DFT results

tetragonal Ta-Ag-Al compound TaAgAl2 (I4/mmm) / PET-OMat-S (machine-learned potential) / bulk elastic modulus: 122 GPa
PdAu3 (Pm-3m), on the lattice of NiAu3 / EAM (force field) / bulk elastic modulus: 211 GPa
orthorhombic LiLaRu2O6 (lithium lanthanum ruthenium oxide) (Imm2) / MACE-MPA-0 (machine-learned potential) / bulk elastic modulus: 152 GPa
Mg3NH3 (Pm-3m) / PET-OMat-S (machine-learned potential) / bulk elastic modulus: 80 GPa
orthorhombic In2GaPAs2 (Imm2) / SevenNet-0 (machine-learned potential) / bulk elastic modulus: 52 GPa
tetragonal Fe-Au-Ni compound FeAu2Ni (P4/mmm) / PET-OMat-S (machine-learned potential) (remark: not the ground state) / bulk elastic modulus: 148 GPa
monoclinic ordered Hg0.375Zn0.625O (Pm) / MACE-MPA-0+D3(BJ) (machine-learned potential) / bulk elastic modulus: 110 GPa
monoclinic Mg-Al-Cd compound Mg10Al3Cd (Cm) / PET-MAD-S 1.6 (machine-learned potential) / bulk elastic modulus: 45 GPa
antiperovskite Cr3GaN (Pm-3m) / PET-OMat-S (machine-learned potential) / bulk elastic modulus: 196 GPa
orthorhombic Ba-In-Al-Pb compound Ba10InAl10Pb (Pmm2) / MACE-MPA-0 (machine-learned potential) / bulk elastic modulus: 29 GPa
rock-salt SrTe (Fm-3m) / r2SCAN+D3(BJ) / bulk elastic modulus: 37 GPa; vs experiment: bulk modulus = 39.5 GPa (powder)
tetragonal Th2InH4 (thorium indium hydride) (I4/mcm) / MACE-MPA-0 (machine-learned potential) / bulk elastic modulus: 100 GPa
orthorhombic Ga3PSb2 (Imm2) / GGA-PBEsol / bulk elastic modulus: 61 GPa
CsCl-type CsI / GGA-PBE / bulk elastic modulus: 15 GPa; vs experiment: bulk modulus = 12.9 GPa (CsCl structure, 298 K, from single-crystal elastic constants)
AgBr (F-43m) / PET-OMAD-S (machine-learned potential) / bulk elastic modulus: 35 GPa; vs experiment: AgBr (rock salt, Fm-3m): bulk modulus = 40.6 GPa (single crystal, from stiffness constants)
Bi2O2BrI (P4mm) / PBE+D3(BJ) / bulk elastic modulus: 37 GPa
hexagonal SiSb (P63/mmc) / GGA-PBEsol / bulk elastic modulus: 62 GPa
ZrVN2 (P4/mmm) / MACE-MPA-0 (machine-learned potential) (remark: not the ground state) / bulk elastic modulus: 230 GPa
rhombohedral CaLu2FeO6 (calcium lutetium iron oxide) (R-3) / MACE-MPA-0 (machine-learned potential) / bulk elastic modulus: 96 GPa
CdTe (cadmium telluride) / LDA+U / bulk elastic modulus: 46 GPa; vs experiment: bulk modulus = 42.4 GPa (cubic, 298 K)
Pt / GGA-PBE / bulk elastic modulus: 250 GPa; vs experiment: bulk modulus = 275.3 GPa
rhombohedral NaMoSO (R3m) / PET-OMAD-S (machine-learned potential) / bulk elastic modulus: 98 GPa
rhombohedral In5GaAlN7 (indium gallium aluminum nitride) (R3m) / MACE-MPA-0 (machine-learned potential) / bulk elastic modulus: 124 GPa
CsCl-type SnTe / LDA / bulk elastic modulus: 52 GPa; vs experiment: SnTe (cubic, Fm-3m): bulk modulus = 43.3 GPa (single crystal, 250 K, from single-crystal elastic constants)
Ga2TeSe (P-6m2) / PBEsol+D3(BJ) / bulk elastic modulus: 37 GPa
orthorhombic VNbSi2 (vanadium niobium silicide) (Pmmm) / MACE-MPA-0 (machine-learned potential) / bulk elastic modulus: 181 GPa
WC-type NbN (P-6m2) / AM05 / bulk elastic modulus: 335 GPa; vs experiment: NbN (hexagonal epsilon-NbN, P63/mmc): bulk modulus = 373.3 GPa (ceramic, 300 K, ultrasonic interferometry)
Ge6SiC5 (Cm) / SevenNet-0 (machine-learned potential) (remark: doubtful: it relaxed to a cell whose proportions differ from the given one's by over 8%) / bulk elastic modulus: 108 GPa
orthorhombic Ti-Fe-Pt-Ni compound TiFePt2Ni4 (Pmmm) / PET-OMat-S (machine-learned potential) / bulk elastic modulus: 195 GPa
trigonal Ru-Cu-Co compound RuCu2Co3 (P3m1) / MACE-MPA-0 (machine-learned potential) / bulk elastic modulus: 186 GPa
trigonal ordered In0.5Ga0.5Sb (P3m1) / MACE-MPA-0+D3(BJ) (machine-learned potential) / bulk elastic modulus: 48 GPa
L12 Pt3Pb (Pm-3m) / PET-OMat-S (machine-learned potential) / bulk elastic modulus: 173 GPa